Simulation summary

lanthanum oxide (La2O3) (P-3m1, no. 164), using the Pu2O3 cell parameters by HSE06 hybrid DFT (remark: doubtful: it relaxed to a cell whose proportions differ from the given one's by over 8%) → computed minimum direct band gap 5.341 eV; vs lab value: La2O3 (C-form, Ia-3): optical gap 5.6 eV (film, onset of strong absorption, UV absorption edge)
HfSHCl (R3m, no. 160) by rev-vdW-DF2 → bulk modulus B 52 GPa
mercury zinc telluride (Hg2Zn5Te7) (I-4m2, no. 119) by DFT (PBEsol) → lattice parameter along the a axis 4.370 Å, length of lattice vector c 43.53 Å, density ρ 6.477 g/cm^3, mean nearest-neighbour distance 2.670 Å
Cu2ZnZrSSe3 (P1, no. 1) by rev-vdW-DF2+U → direction-averaged hole mass mh (harmonic mean) 0.616 mₑ
cadmium manganese selenide (CdMnSe2) (R3m, no. 160) by DFT-LDA (remark: not the ground state; without LO-TO splitting) → ω_max(Γ) 226 cm-1
In3Al4As6Sb (Imm2, no. 44) by r2SCAN meta-GGA → atomic volume 26.0 Å³ per atom
Mo4Cr3WMn4Mg4 (P-43m, no. 215) by DFT (PBEsol) (remark: doubtful) → atomic volume 14.0 Å³ per atom
ordered In0.8Ga0.2P (I-4, no. 82) by r2SCAN+SOC → direction-averaged hole mass mh (harmonic mean) 0.187 mₑ
nickel tantalum oxide (NiTa2O6) (Cmmm, no. 65) by DFT (PBEsol) (remark: not the ground state) → maximum local spin moment 1.523 μ_B, optical transition energy (median) 4.724 eV, energy relative to the ordered P42/mnm structure 48.04 meV/atom; vs lab value: NiTa2O6 (tri-rutile, P42/mnm): ordered moment 1.93 μB (for Ni, 2 K, neutron powder diffraction)
Pb5Zn2Se3Te4 (Imm2) by PET-MAD-S 1.6 (machine-learned potential) (remark: without LO-TO splitting) → ω_max(Γ) 199 cm-1
Ca2VInAl2S8 (P-42m, no. 111) by HSE06 hybrid DFT → formation energy -1.43 eV/atom
Co-Pt-Ni compound Co4PtNi3 (C2/m, no. 12), -1.5% (100) biaxial strain by DFT (PBEsol) → total magnetic moment per atom 1.15 μ_B/atom
C4H5N3O5 (P-1) by PET-OMAD-S+D3(BJ) (machine-learned potential) → atomic volume 9.3 Å³ per atom; vs lab value: volume 9.84 Å³/atom (170 K, diffraction)
Ca-Zn-Cd-In compound Ca8Zn6CdIn (Cmmm, no. 65) by optPBE-vdW → N(E) within ~0.4 eV of EF 0.669 states/eV per atom
calcium manganese nitride (Ca3Mn2N4) (C2/m, no. 12), (010)-layered antiferromagnetic order by SOGGA (remark: doubtful: it includes the strain energy of another functional's geometry) → E − EFM (FM-initialized reference) -3.68 meV per Mn atom
YGe3O6H3 (R3m, no. 160) by mBJ → effective mass of electrons 0.97 mₑ
palladosilicide (Pd2Si), +2% (10-10) biaxial strain by HISS → N(E) within ~0.2 eV of EF 0.158 states/eV per atom, energy relative to the unstrained structure 5.354 meV/atom, average of the two in-plane principal stresses (tension taken as positive) 2.901 GPa
Zr-Cu compound Zr5Cu3 (P4/mmm, no. 123), +0.5% (001) biaxial strain by EAM (force field) → atomic volume 19.1 Å³ per atom
ZrV3S5Te3 (P3m1) by MACE-MPA-0 (machine-learned potential) (remark: doubtful: it includes the strain energy of another functional's geometry) → formation energy -0.72 eV/atom
ordered Zr0.75Ti0.25Sb (P-6m2, no. 187), P-6m2 chemical order, 0% hetero-pairs by DFT (PBEsol) → N(E) within ~0.4 eV of EF 0.535 states/eV per atom, energy relative to the ordered P3m1 structure 0.843 meV/atom
V-Au-Ni compound VAu6Ni (P4/mmm, no. 123) by r2SCAN meta-GGA → atomic volume 16.5 Å³ per atom
Co-Ag-Al compound Co4AgAl5 (P4/mmm, no. 123) by DFT (PBEsol) → bulk modulus B 162 GPa
Sc2MnIr3 (P-3m1) by mBEEF → total magnetic moment per atom 0.74 μ_B/atom
thorium chromium germanide (ThCr2Ge2) (I4/mmm, no. 139), 5 GPa by r2SCAN meta-GGA → N(E) within ~0.2 eV of EF 0.387 states/eV per atom, maximum local spin moment 3.201 μ_B